Calculated properties

compound & space group & case & functional & shear modulus [GPa] & Young's modulus [GPa] & experimental value \\
\hline
TiCrGe & I4/mmm & - & r2SCAN meta-GGA & 75 & 186 & - \\
TlHgF2 & C2/m & - & r²SCAN+rVV10 & 12 & 32 & - \\
Hf$_{4}$TiGa$_{3}$ & I4/mcm & - & DFT (PBE) & 50 & 132 & - \\
Gd$_{2}$YbMg$_{2}$ & I4/mmm & - & DFT (PBE) & 21 & 51 & - \\
HoWB$_{4}$ & Cmmm & - & DFT (PBE) & 195.9 & 456 & - \\
CrB2 & P63/mmc & - & r2SCAN meta-GGA & 133 & 345 & CrB2 (P6/mmm): shear modulus 175 GPa (single crystal, 300 K, rectangular parallelepiped resonance), Young's modulus 540 GPa \\
ilmenite silver bismuthate & - & - & r2SCAN meta-GGA & 11 & 33 & - \\
WCr2Si6 & Fmmm & - & r2SCAN meta-GGA & 191.2 & 444 & - \\
CsSnIO$_{6}$ & P312 & - & r2SCAN meta-GGA & 23 & 60 & - \\
TbNiGa$_{2}$ & Cmmm & - & DFT (PBE) & 51.1 & 130 & - \\
CsPt2P & P4/nmm & - & r2SCAN meta-GGA & 27 & 69 & - \\
TmB2C2 & P4/mbm, no. 127 & - & DFT (PBE) & 125.8 & 308 & - \\
TaReOsSi & F$\bar{4}$3m & - & r2SCAN meta-GGA & 123 & 325 & - \\
RbTl$_{3}$PbTe$_{3}$ & C2/m & - & r²SCAN+rVV10 & 16 & 41 & - \\
CsInBiSb & C2/m & - & r²SCAN+rVV10 & 14 & 34 & - \\
Cs$_{2}$LiCo(CN)$_{6}$ & Fm$\bar{3}$m & without spin polarization & r²SCAN+rVV10 & 9.5 & 26 & - \\